Computed values

At the LDA level, Pt8Sn (I4/mmm, tetragonal) shows a DOS within ~0.2 eV of EF of 1.028 states/eV per atom.

According to r²SCAN, beta-BMo (-1.6% [010] uniaxial strain) has a cell length a of 3.161 angstrom, a b lattice parameter of 8.360 angstrom, a c-axis length of 3.097 angstrom, a volumetric mass density of 8.666 g cm⁻³, a mean NN distance of 2.085 angstrom and a distance from boron to the closest atom in its first coordination shell of 1.849 angstrom. When BMo (Cmcm) is measured, a = 3.142, b = 8.496, c = 3.072 Å (on the paper's own axes). When unstrained BMo (β, Cmcm) is measured, the density is 8.4 g/cm³.

At the r²SCAN level, CuNiO2 (Pmmm, orthorhombic) (+1% [010] uniaxial strain) shows a distance from Ni to its farthest first-shell neighbor of 1.891 angstrom and a mean transverse strain ε_trans of -0.223 %.

At the MACE-MPA-0 (machine-learned potential) level, Ga5RhU (P4/mmm, tetragonal) shows a frequency of the lowest Γ-point optical mode (negative values denote imaginary frequencies) of 99.02 cm^-1.

According to r²SCAN, CaGe2O7Ti (C2, monoclinic) (biaxially strained by +1% in the (001) plane, cell otherwise fixed) has an energy relative to the unstrained structure of 1.964 meV per atom and an average in-plane stress (tensile positive) of 2.985 GPa.

At the HSE12s+SOC level, Al2P4N3As3 (Amm2) shows a calculated bandgap energy of 0.00 eV.

At the PBEsol level, InMnY (C2/m, monoclinic) (remark: without LO-TO splitting) shows a top zone-centre optical mode of 372 cm^-1.

According to HLE17, CdPbSeTe (P4/nmm, tetragonal) has a directional harmonic mean hole mass ⟨1/mh*⟩⁻¹ of 0.322 m_e.

At the HSE06+BSE level, AlBaFO4Sr2 (I4/mcm, tetragonal) (biaxially strained by -2.4% in the (110) plane, cell otherwise fixed) shows a lowest direct exciton binding energy of 0.705 eV and a refractive index at 589 nm including excitonic effects of 1.915.

At the MACE-MPA-0+D3(BJ) (machine-learned potential) level, Bi4HfPt4Zr2 (Ama2, orthorhombic) shows an average volume per atom of 24.4 Å3/atom.

According to BLYP, Rb2SeSnTe (P21/m, monoclinic) has a directional harmonic mean hole mass ⟨1/mh*⟩⁻¹ of 0.503 m_e.

According to MACE-MPA-0 (machine-learned potential), Co4TiV (F-43m, cubic) has a Hill shear modulus of 61.09 GPa, an isotropic Young's modulus in the Voigt–Reuss–Hill (VRH) scheme of 163.4 GPa, a c11 of 229.0 GPa, a c12 of 136.8 GPa, a c44 of 73.77 GPa and a Hill-averaged Poisson ratio of 0.338.